Formula; Space group; System; measured; Theory; Remark; Result
hexagonal Fe6 Ge6 Zr1; P6/mmm; biaxially strained by +2.4% in the (11-20) plane; unstrained Fe6 Ge6 Zr1 (P6/mmm): ordered moment 1.96 μB (for Fe, 2 K, powder neutron diffraction); LDA; -; "density of states within about 0.4 eV of the Fermi energy 0.933 states/eV per atom; spin polarisation of the electronic states near the Fermi level -24.71 %; largest local spin magnetic moment μ_spin 1.965 Bohr magnetons"
orthorhombic As2 Pt1; Pnnm; -; As2 Pt1 (Pa-3): formation enthalpy -175.7 kJ/mol, or -0.6071 eV/atom (powder, 298 K, torsion effusion decomposition pressures); r2SCAN; doubtful: it includes the strain energy of another functional's geometry; E_form -0.57 eV/atom
rhombohedral Al4 As1 N1 P2; R3m; -; -; PBE; -; "modulus of rigidity (Hill average) 37.47 GPa; E_VRH 98.12 GPa; C11 126.6 GPa; C12 72.49 GPa; C13 45.99 GPa; C33 193.4 GPa"
hexagonal Al1 Ti1; P-6m2; biaxially strained by -0.8% in the (11-20) plane; -; PBEsol; -; volume 16.3 A^3/atom
spinel MgGa2O4; -; +4.5% biaxial (001) strain at constant perpendicular cell length; -; LDA; -; "strain energy Es 45.30 meV/atom; half-trace of the in-plane stress tensor (compression negative) 14.91 GPa"
rhombohedral Cl2 Li5 N1; R-3m; -; -; HSEsol; -; theoretical lowest direct bandgap 3.142 eV
Pd; Fm-3m; at 2.5 GPa; Pd (Fm-3m) at ambient pressure: band gap 0 eV (a metal, no gap); LDA (VWN); -; theoretical band gap 0.00 eV
B3 AgCl; -; -; -; PBE; -; structural energy difference relative to the Cmcm form -59.75 meV/atom
monoclinic Al1 Lu3 O6; Pm; -; -; PBEsol; -; average Lu-site bond length (first coordination sphere) 2.189 Å
Ce3HfO8; P4/mmm; -; -; r2SCAN; -; E_form -3.75 eV/atom
monoclinic ordered Ge0.5Si0.5O2; C2; ε_[001] = -1.5%, uniaxial; -; PET-OMat-S (machine-learned potential); -; volume 16.1 A^3/atom
paraelectric hexagonal YMnO3; -; -; YMnO3 (hexagonal, P63cm): saturation moment per atom 0.04 μB (in a saturating field, average per Mn over oxygen-deficient strained film on Al2O3 with coexisting ferromagnetic and antiferromagnetic regions, SQUID magnetometry); PW91; -; total magnetic moment per atom 0.80 μ_B/atom
BAl2As2Sb; Cm; -; -; PBE; -; "theoretical density 4.251 g cm⁻³; mean nearest-neighbor separation 2.284 Å; unit cell dimension a 13.14 Å; b-axis length 3.905 Å; lattice constant c 5.661 Å; angle between the a and c axes of the conventional cell 115.2 °"
GdRu4Ga8; I4/mmm; -; -; PBEsol; -; volume 15.5 A^3/atom
zinc-blende GaSb; F-43m; +1.5% uniaxial strain along [111]; -; PET-OMAD-S (machine-learned potential); -; "strain energy Es 1.631 meV/atom; uniaxial normal stress (compression negative) 1.229 GPa"
tetragonal Co3 Fe2 Ni3; P-4m2; biaxially strained by -1% in the (001) plane; -; PET-OMat-S (machine-learned potential); -; volume 10.9 A^3/atom
vacancy-ordered double perovskite K2SnBr6; Fm-3m; biaxially strained by -0.8% in the (001) plane; -; PBEsol; -; volume 32.1 A^3/atom
Se2 Zr1; -; 2D slab; -; r2SCAN; -; average in-plane Young's modulus Y2D 68.15 N/m
hexagonal Au1 Ge1 Lu1; P63mc; ε_[0001] = -0.5%, uniaxial; -; PBE; -; "strain energy Es 0.203 meV/atom; uniaxial normal stress (compression negative) -0.561 GPa"
orthorhombic Ge1 Hf1 Si1; Fdd2; -; -; PET-MAD-S 1.6 (machine-learned potential); -; K0 117 GPa
orthorhombic Cu3 O4 Zn1; Cmmm; -; -; PBEsol; -; spin polarisation of the electronic states near the Fermi level -25.05 %
CrFeNi2; P4mm; -; -; PBE; -; "density of states within about 0.2 eV of the Fermi energy 1.035 states/eV per atom; average electron speed at the Fermi level 2.757 10⁵ m/s; spin polarisation of the electronic states near the Fermi level -6.00 %; largest local spin magnetic moment μ_spin 2.224 Bohr magnetons"
layered LiNbO2; -; +1% biaxial (0001) strain at constant perpendicular cell length; -; GLLB-SC; -; theoretical band gap 2.27 eV
PbCaZr2O6; P4/mmm; -; -; r2SCAN; -; volume 14.1 A^3/atom